We ran PET-OMat-S (machine-learned potential) on hexagonal MnPtGa [P63/mmc, No. 194] (uniaxial strain ∥ [1-100]: +1%, transverse dimensions constant) and found that its energy relative to the unstrained structure is 1.007 meV atom⁻¹ and its uniaxial stress (tension positive) is 2.127 GPa.

When CuZr [Pm-3m] is calculated with DFT (PBE), the atomic volume is 17.5 Å^3/atom.

We ran PBE0@PBE on monoclinic Sn3GeSi2N8 [Pm, No. 6] (ε_biax = +1.5% in the (001) plane) and found that its computed band gap is 3.07 eV.

When tetragonal Sr2TiSnO6 [P4/mmm, No. 123] (pressurized to 4 GPa) is calculated with vdW-DF-C09, the atomic volume is 12.5 Å^3/atom.

We ran EAM (force field) on monoclinic TaW2Mo3 [Pm, No. 6] (uniaxial [100] strain of +1.5%) and found that its energy relative to the unstrained structure is 3.449 meV atom⁻¹ and its uniaxial stress (tension positive) is 4.523 GPa.

We ran PET-MAD-S 1.6 (machine-learned potential) on tetragonal K3TiF7 [P4/mbm, No. 127] and found that its minimum optical phonon frequency ω_min at the Γ point (imaginary modes negative) is -50.38 cm-1.

When trigonal SbBN2 [P-3m1, No. 164] is calculated with rev-vdW-DF2, the atomic volume is 14.0 Å^3/atom.

We ran DFT (PBEsol) on monoclinic LuSc5Ta2O14 [C2, No. 5] (biaxially strained by +3.6% in the (001) plane, cell otherwise fixed) and found that its energy relative to the unstrained structure is 27.69 meV atom⁻¹ and its avg. in-plane stress (+ = tension) is 10.03 GPa.

We ran DFT (PBE) on trigonal HfTiSn2O8 [P3m1, No. 156] (uniaxial [0001] strain of +1%) and found that its a-axis length is 6.205 Å, its unit-cell edge length c is 10.30 Å, its mass per unit volume is 2.860 g/cm³, its mean NN distance is 1.884 Å, its d_min(Hf–first shell) is 1.924 Å and its longest center-to-vertex distance in the Hf coordination polyhedron is 1.950 Å.

When tetragonal ordered CdSe0.5S0.5 [P-4m2, No. 115] (biaxially strained by +1.5% in the (001) plane, cell otherwise fixed) is calculated with DFT (PBEsol), the energy relative to the unstrained structure is 3.632 meV atom⁻¹ and the avg. in-plane stress (+ = tension) is 1.691 GPa.

When rhombohedral Mg2TiSiO6 [R3, No. 146] is calculated with DFT (r2SCAN), the computed minimum direct energy gap is 3.950 eV.

When tetragonal HfGeO4 [P-4m2, No. 115] is calculated with DFT (PBEsol), the ΔHf is -2.48 eV per atom.

When orthorhombic AuCdSi8 [Cmmm, No. 65] is calculated with DFT (PBE), the atomic volume is 18.5 Å^3/atom.

When orthorhombic CdZnSeS [Pmm2, No. 25] (ε_biax = -1% in the (001) plane) is calculated with MACE-MPA-0 (machine-learned potential), the atomic volume is 24.6 Å^3/atom.

When orthorhombic ZrTaSi2 [Pmmm, No. 47] is calculated with PW91 (remark: doubtful: it includes the strain energy of another functional's geometry), the ΔHf is -0.34 eV per atom.

We ran DFT (LDA) on Li2CuO2 [C2/c] (-1.5% uniaxial strain along [100]) and found that its computed band gap is 0.00 eV.

We ran DFT (PBEsol) on CaPtZnGa [R3m] and found that its mass per unit volume is 7.540 g/cm³, its mean NN distance is 2.644 Å, its a-axis length is 4.343 Å, its unit-cell edge length c is 14.98 Å and its average nearest-neighbor distance at the 11-coordinate Ca site is 3.171 Å.

We ran PBE+D3(BJ) on 8H-SiC [P63mc] (+1.5% biaxial strain in the (0001) plane) and found that its mh* (harmonic average over directions) is 0.506 m_0. Measurements on unstrained SiC (phase not stated) find a hole mass of 1 m_e (mean value).

When NbMo [Pm-3m] (on the lattice of WMo) is calculated with DFT (PBE), the incompressibility is 266 GPa.

When orthorhombic Fe2CoNiB2 [Fmm2, No. 42] (ε_biax = +1.5% in the (001) plane) is calculated with DFT (LDA), the a-axis length is 4.160 Å, the cell parameter along the b axis is 6.946 Å, the unit-cell edge length c is 6.952 Å, the mass per unit volume is 8.297 g/cm³, the mean NN distance is 2.097 Å and the d_min(Fe–first shell) is 2.106 Å.

When CsRbFCl [P4mm] is calculated with SevenNet-l3i5 (machine-learned potential), the atomic volume is 35.6 Å^3/atom.

When monoclinic Hf2GeSiO8 [C2/m, No. 12] is calculated with DFT (r2SCAN), the mass per unit volume is 7.735 g/cm³, the mean NN distance is 1.865 Å, the a-axis length is 9.146 Å, the cell parameter along the b axis is 5.995 Å, the unit-cell edge length c is 4.588 Å and the conventional unit cell angle β is 91.31 deg.

When antifluorite Rb2Se [Fm-3m] (+2.4% biaxial strain in the (110) plane) is calculated with DFT (PBE) (remark: without LO-TO splitting), the highest-frequency Γ mode without LO–TO splitting is 92 cm-1.

We ran PET-OMAD-S (machine-learned potential) on rhombohedral WSn3S8 [R-3m, No. 166] (biaxially strained by -2.4% in the (0001) plane, cell otherwise fixed) and found that its energy relative to the unstrained structure is 6.431 meV atom⁻¹ and its avg. in-plane stress (+ = tension) is -2.005 GPa.

When LiCuV2O6 [C2/c] is calculated with PBE+U, the net magnetic moment μ is 0.00 μB per atom.

We ran GFN1-xTB (tight binding) on orthorhombic ordered Ge0.375Si0.625 [Cmm2, No. 35] (pressurized to 4 GPa) and found that its minimum optical phonon frequency ω_min at the Γ point (imaginary modes negative) is 58.56 cm-1.

We ran SevenNet-0 (machine-learned potential) on hexagonal Sr2Ge [P63/mmc, No. 194] and found that its atomic volume is 32.7 Å^3/atom. When Sr2Ge (Pnma) is measured, the volume is 33.67 Å³/atom (diffraction).

When hexagonal SbB5N6 [P-6m2, No. 187] is calculated with PBE+D3(BJ), the mass per unit volume is 3.249 g/cm³, the mean NN distance is 1.652 Å, the a-axis length is 2.861 Å, the unit-cell edge length c is 18.74 Å and the average nearest-neighbor distance at the 3-coordinate Sb site is 1.652 Å.

We ran DFT (r2SCAN) on xanthoconite (Ag3AsS3) (uniaxial strain ∥ [001]: -3%, transverse dimensions constant) and found that its electron effective mass m* is 0.89 m_0.

When AlB2-type ScB2 [P6/mmm] is calculated with DFT (LDA), the N(E) within ~0.2 eV of EF is 0.309 states/eV per atom and the average vF is 5.995 10⁵ m/s.

We ran DFT (PBEsol) on tetragonal Ti4CrN5 [I4/m, No. 87] and found that its ΔHf is -1.67 eV per atom.

When hexagonal CoCuIn2 [P-6m2, No. 187] (pressurized to 6 GPa) is calculated with DFT (PBEsol), the a-axis length is 2.968 Å, the unit-cell edge length c is 8.104 Å, the mass per unit volume is 9.458 g/cm³, the mean NN distance is 2.627 Å, the d_min(Cu–first shell) is 2.708 Å and the longest center-to-vertex distance in the Cu coordination polyhedron is 2.968 Å.